Calculated properties

Within MS2, GeSi$_5$ in P2/c is found to have a hole effective mass (harmonic mean over directions) of 0.255 m_0. InAl3As2P2 in P3m1 (-1.5% uniaxial strain along [11-20], other dimensions held) was studied in GFN1-xTB (tight binding), where its energy relative to the unstrained structure equals 1.680 meV/atom and its uniaxial stress (tension positive) equals -1.609 GPa. Within vdW-DF2, W$_3$Hf$_2$Ta$_3$C$_8$ in P2/m (remark: doubtful: it includes the strain energy of another functional's geometry) is found to have a ΔH$_f$ of -0.34 eV/atom. Within SevenNet-l3i5 (machine-learned potential), rock-salt TaC in Fm$\bar{3}$m (remark: without LO-TO splitting) is found to have a highest Γ-point phonon frequency of 495 cm⁻¹. Within r2SCAN, kesterite-type MgCu$_2$SnSe$_4$ is found to have a calculated energy gap of 0.28 eV. SrAg$_2$Pd in Cmcm was studied in LDA (remark: doubtful: it includes the strain energy of another functional's geometry), where its ΔH$_f$ equals -0.28 eV/atom. Within TASK, β-GaSe in P63/mmc (-1% uniaxial strain along [0001]) is found to have a calculated energy gap of 2.19 eV. As measured, unstrained GaSe (P63/mmc) has a band gap of 2.01 eV (295 K, photoluminescence peak). Zr$_3$TiO in Pm$\bar{3}$m was studied in SCAN, where its volume equals 17.9 Å3/atom. KTlCdSnSe$_4$ in I222 was studied in PET-OMat-S (machine-learned potential), where its ΔH$_f$ equals -0.65 eV/atom. Within PBEsol, Zn3SSeTe in Imm2 (-1.5% uniaxial strain along [010]) is found to have a volume of 22.9 Å3/atom. Within PBEsol+D3(BJ), orthorhombic ZnGeN$_2$ in Pna2$_1$ (+1% uniaxial strain along [001]) is found to have a hole effective mass (harmonic mean over directions) of 0.487 m_0. Within r2SCAN0, GeSb4S7 in P-3m1 (+1.5% biaxial strain in the (0001) plane) is found to have a calculated direct gap E$_g$,dir of 1.546 eV. In$_2$Ga$_5$PSb$_6$ in R3m (+2.4% uniaxial strain along [0001]) was studied in PBEsol, where its energy relative to the unstrained structure equals 4.427 meV/atom and its uniaxial stress (tension positive) equals 2.055 GPa. Within PET-OMAD-S (machine-learned potential), Sn$_5$SiGe$_6$ in P3m1 (-2% biaxial strain in the (0001) plane) is found to have an energy relative to the unstrained structure of 7.691 meV/atom and a mean in-plane normal stress in the tension-positive convention of -2.308 GPa. Within PBEsol, Ga$_4$AlN$_2$P$_3$ in R3m is found to have a ΔH$_f$ of -0.36 eV/atom. MnOs$_6$Ga in P$\bar{6}$m2 was studied in MACE-MPA-0 (machine-learned potential), where its bulk modulus K equals 316 GPa. Within r2SCAN, L10 CoPt in P4/mmm (-0.5% uniaxial strain along [001]) is found to have a net magnetic moment μ of 1.22 Bohr magnetons per atom. Experimentally, unstrained CoPt (P4/mmm) has a net moment of 1.2 μB/atom. SrPbHgO$_2$Cl$_2$ in Cm was studied in r2SCAN, where its ΔH$_f$ equals -1.76 eV/atom. Pb$_2$YFe$_3$O$_8$ in P4/mmm was studied in PET-OMat-S (machine-learned potential), where its volume equals 13.1 Å3/atom. TaV$_2$Rh$_3$Ni$_6$ in C2/m (+4.5% biaxial strain in the (100) plane) was studied in r2SCAN+SOC, where its N(E) within ~0.4 eV of E$_F$ equals 0.944 states/eV per atom. Within M08-HX, Ga$_3$Se$_2$S in P3m1 is found to have a calculated energy gap of 3.92 eV. Within PBEsol+DMFT, Fe$_4$Pd$_4$Co$_5$ in I4/m is found to have a largest paramagnetic-state d-shell local moment at long times of 2.509 μB and a highest instantaneous on-site magnetic moment of the d electrons of 2.754 μB. Ba$_2$PtCu in R3m (-2.25% biaxial strain in the (0001) plane, other dimensions held) was studied in HISS, where its N(E) within ~0.2 eV of E$_F$ equals 0.784 states/eV per atom, its mean carrier speed at the Fermi energy equals 3.734 10⁵ m/s, its energy relative to the unstrained structure equals 9.768 meV/atom and its mean in-plane normal stress in the tension-positive convention equals -1.857 GPa. UCoGa in P$\bar{6}$2m (+2.4% biaxial strain in the (0001) plane) was studied in optB88-vdW+SOC, where its N(E) within ~0.2 eV of E$_F$ equals 1.514 states/eV per atom, its maximum spin magnetic moment on a single atom equals 1.108 μB and its maximum absolute site-resolved orbital moment m$_{orb}$ equals 1.155 μB.